- BeGePAs (Cc): GGA-PBEsol harmonic average of the effective mass of holes over crystal directions 0.218 mₑ, Hill shear modulus 59.33 GPa, Hill Young's modulus E_H 143.5 GPa, isotropic Poisson ratio (VRH) 0.209, polycrystalline longitudinal sound velocity 6.170 km s⁻¹, v_t (polycrystal) 3.741 km s⁻¹
- Bi1 O2 Y2 (I4/mmm, No. 139): rev-vdW-DF2 electronic DOS in a window of about ±0.2 eV centered on the Fermi energy 0.119 states/eV per atom
- O1 Sc2 Zr1 (Cmmm, No. 65): r2SCAN+rVV10 formation energy from the elements -1.63 eV atom⁻¹
- MoO2I2 (C2/c), at 6 GPa: rVV10 (remark: without LO-TO splitting) highest Γ-point phonon frequency 838 cm⁻¹
- CsRbLi4AsP (Pmm2): PBEsol+D3(BJ) conduction-band effective mass 0.26 mₑ
- Li1 S1 Sc1 Te1 (P3m1, No. 156): LDA+SOC harmonic average of the effective mass of holes over crystal directions 0.236 mₑ
- LiTiNO (Pmmn): r²SCAN atomic volume 9.1 Å^3/atom
- C1 Ga1 Re2 (P63/mmc, No. 194): PET-OMat-S (machine-learned potential) (remark: without LO-TO splitting) highest Γ-point phonon frequency 665 cm⁻¹
- Cd5 Se8 Sn3 (R-3m, No. 166): PET-OMat-S (machine-learned potential) (remark: without LO-TO splitting) highest Γ-point phonon frequency 141 cm⁻¹
- Hg3 Mg2 Se1 Te4 (R3m, No. 160), with the lattice vectors of Mg2Hg3STe4: r²SCAN (remark: without LO-TO splitting) highest Γ-point phonon frequency 272 cm⁻¹
- HfIr3 (Pm-3m), at 2 GPa: rSCAN atomic volume 15.2 Å^3/atom [expt.: HfIr3 (Pm-3m) at ambient pressure: volume = 15.23 Å³/atom (diffraction)]
- Ba3 Hf2 O9 Sn1 (P-3m1, No. 164): GGA-PBEsol (remark: without LO-TO splitting) highest Γ-point phonon frequency 791 cm⁻¹
- Li2CdSiSe4 (I-4): GGA-PBEsol static dielectric constant ε_0 8.4
- Li2 S3 Se1 Ta2 (P3m1, No. 156), under uniaxial strain of -1.5% in the [1-100] direction: HISS calculated E_g 1.19 eV
- Cd2 K1 Mg2 P3 (R-3m, No. 166): GGA-PBEsol (remark: doubtful) static dielectric constant ε_0 16.1
- PbO2 (I4/m), -1.5% uniaxial strain along [110]: CHGNet 0.3.0 (machine-learned potential) E_strained − E_unstrained -0.592 meV atom⁻¹, σ (uniaxial, tension positive) 0.162 GPa